Simulation summary

Sr2BiH2 in I4/mmm by DFT-r2SCAN -> V/N 23.5 A^3/atom
InAl3P2SbAs in Amm2, at 6 GPa by SG4 -> V/N 22.3 A^3/atom
Y3LiAl2 in P4/mmm by DFT-HSE06 -> V/N 24.2 A^3/atom
zinc-blende mercuric selenide in F4̄3m, -1.5% uniaxial strain parallel to [111] by N12 -> V/N 29.4 A^3/atom [measured: unstrained HgSe (F-43m): volume = 27.98 Å³/atom (diffraction)]